First-principles data

Calculations on a neutral aluminum-on-palladium antisite defect (AlPd) in Ca$_{3}$Pd$_{4}$Al$_{4}$ (I$\bar{4}$2m, No. 121) (33-atom simulation cell, with respect to the elemental phases) with PET-MAD-S 1.6 (machine-learned potential) yield a ΔE$_{f}$ of 1.31 eV. Calculations on a ScB$_{4}$(100) slab (P4/mbm, No. 127) (d$_{slab}$ = 3.5 Å) with DFT-HSE06 (remark: doubtful) yield an electron affinity (EA) of 4.14 eV. With MACE-MPA-0 (machine-learned potential), we obtain for TiMnSb (Pnma, No. 62) a cell volume per atom of 17.4 Å³ per atom. Calculations on a Ti$_{3}$Co$_{2}$(110) slab (P4/mmm, No. 123) (d$_{slab}$ = 6.2 Å) with DFT-PBEsol (remark: doubtful: two programs disagree under PBEsol) yield an electronic DOS in a window of about ±0.2 eV centered on the Fermi energy of 0.931 states/eV per atom and a maximum local spin moment of 0.000 μB. With LC-ωPBE, we obtain for thortveitite (scandium pyrosilicate) a calculated width of the largest electronic gap close to E$_{F}$ of 12.21 eV and a calculated energy gap between occupied and unoccupied states of 12.21 eV. Calculations on gamma-zirconium monohydride (P4$_{2}$/mmc, No. 131) with DFT (LDA) yield a cell volume per atom of 12.4 Å³ per atom. When ZrH (P42/mmc) is measured, the volume is 13.01 Å³/atom (diffraction). Calculations on a substitutional iodine impurity at the selenium site (ISe) (site 1 of 8) in a sheet of ordered Hf$_{0.5}$Ti$_{0.5}$TaSe$_{4}$ (1 out of 32) with DFT-r2SCAN yield an electronic DOS in a window of about ±0.4 eV centered on the Fermi energy of 0.316 states/eV per atom. With r²SCAN-L, we obtain for a neutral copper-on-nickel antisite defect (CuNi) in NiCu$_{2}$Si (I$\bar{4}$m2, No. 119) (cell size N$_{atoms}$ = 32) an electronic DOS in a window of about ±0.4 eV centered on the Fermi energy of 0.397 states/eV per atom. With DFT-HSE06, we obtain for the (110) surface of W2MoGe3Si3 (I4mm) (9.2 Å film) (remark: doubtful: it includes the strain energy of another functional's geometry) an E$_{surf}$ of 2.24 J/m^2. With vdW-DF3-opt1, we obtain for H$_{3}$SBr (R3m, No. 160) (remark: doubtful: it relaxed to a cell whose proportions differ from the given one's by over 8%) a cell volume per atom of 14.6 Å³ per atom. With PET-OMAD-S (machine-learned potential), we obtain for LaYCu$_{2}$Hf$_{4}$N$_{8}$ (Amm2, No. 38) a cell volume per atom of 12.1 Å³ per atom. Calculations on Sc$_{4}$In$_{2}$O (I4/mmm, No. 139) with SevenNet-0 (machine-learned potential) (remark: doubtful: it relaxed to a cell whose proportions differ from the given one's by over 8%) yield an elastic constant C$_{44}$ of 0.72 GPa, a polycrystalline Poisson's ratio ν (Hill average) of 0.429, a longitudinal wave speed c$_{L}$ in a polycrystal of 4.445 km s⁻¹, a S-wave velocity of the polycrystalline material of 1.566 km s⁻¹ and a Debye temperature (elastic) of 191.3 K. Calculations on a Cd$_{2}$ZnSeTe$_{2}$(010) slab (Cm, No. 8) (d$_{slab}$ = 4.4 Å) with DFT (LDA) yield a VBM depth below vacuum of 5.65 eV. Calculations on a 2D form of VNi$_{2}$Te$_{3}$ (P2$_{1}$/m, No. 11) (1-layer slab) with HSE03 yield an electronic DOS in a window of about ±0.2 eV centered on the Fermi energy of 0.338 states/eV per atom. Calculations on a neutral Au vacancy (next to 6 Ag and 6 Au) in Au2Ag (I41/amd) (24-atom cell) with optB88-vdW yield an electronic DOS in a window of about ±0.4 eV centered on the Fermi energy of 0.319 states/eV per atom. Calculations on NiCu5Al4 (Cm) with HSEsol yield an electronic DOS in a window of about ±0.4 eV centered on the Fermi energy of 0.252 states/eV per atom. With DFT-PBEsol, we obtain for CaMn$_{4}$Al$_{8}$ (I4/mmm, No. 139) (remark: not the ground state; doubtful) a lattice parameter a of 8.733 angstrom and a c lattice constant of 4.903 angstrom. With DFT-r2SCAN, we obtain for the (110) surface of TiMn2Sb (Fm-3m) (4.2 Å film) (remark: doubtful) a work function of 3.87 eV. Calculations on Hf$_{4}$ZrCu (P4/mmm, No. 123) with DFT-r2SCAN yield an electronic DOS in a window of about ±0.2 eV centered on the Fermi energy of 0.982 states/eV per atom. Calculations on the (100) surface of AgCu3 (P4/nmm) (6.8 Å film) with DFT-PBEsol yield a calculated bandgap of 0.00 eV. Calculations on a substitutional lead impurity at the aluminum site (PbAl) in Al$_{2}$C (P$\bar{3}$m1, No. 164) (1 out of 18) with DFT-r2SCAN yield an electronic DOS in a window of about ±0.4 eV centered on the Fermi energy of 0.130 states/eV per atom. With DFT-HSE06, we obtain for CoPt3 (Pmmm) a magnetization M of 0.78 Bohr magnetons per atom. As measured, Co0.25Pt0.75 (Pm-3m) has a saturation moment per atom of 0.7 μB. With DFT (LDA), we obtain for a ScAu$_{3}$(001) slab (Pmmn, No. 59) (d$_{slab}$ = 5.0 Å) (remark: doubtful) an electronic DOS in a window of about ±0.2 eV centered on the Fermi energy of 0.522 states/eV per atom. With DFT-HSE06, we obtain for Mo$_{12}$Ir$_{2}$PtAl (Pmm2, No. 25) an electronic DOS in a window of about ±0.4 eV centered on the Fermi energy of 0.697 states/eV per atom. Calculations on ZnCuO$_{2}$ (P4/mmm, No. 123) with vdW-DF-C09 yield a cell volume per atom of 9.4 Å³ per atom. With SCAN, we obtain for K$_{2}$MgGeSe$_{4}$ (I$\bar{4}$2m, No. 121) an electron effective mass m* of 0.60 m0. With DFT-r2SCAN, we obtain for a substitutional platinum impurity at the cobalt site (PtCo) in Mn$_{2}$CoGa (F$\bar{4}$3m, No. 216) (1 out of 8) a substitutional energy of -1.40 eV. With DFT-HSE06, we obtain for CsAcCl4 (Fd-3m) a cell volume per atom of 34.9 Å³ per atom. Calculations on a Hf$_{4}$MoPd(110) slab (P4/mmm, No. 123) (d$_{slab}$ = 7.0 Å) with MACE-MPA-0 (machine-learned potential) yield an E$_{surf}$ of 1.76 J/m^2. Calculations on MgCu$_{2}$In (P6$_{3}$/mmc, No. 194) with PET-OMAD-S (machine-learned potential) yield a cell volume per atom of 16.3 Å³ per atom. With BEEF-vdW, we obtain for a LiPoO$_{2}$Br(010) slab (P2$_{1}$/m, No. 11) (d$_{slab}$ = 4.1 Å) (remark: doubtful: it includes the strain energy of another functional's geometry) an E$_{surf}$ of 0.34 J/m^2. Calculations on YURh$_{4}$B$_{4}$C$_{2}$ (Cmmm, No. 65) with DFT-HSE06 yield a ΔE$_{f}$ of -0.75 eV atom⁻¹.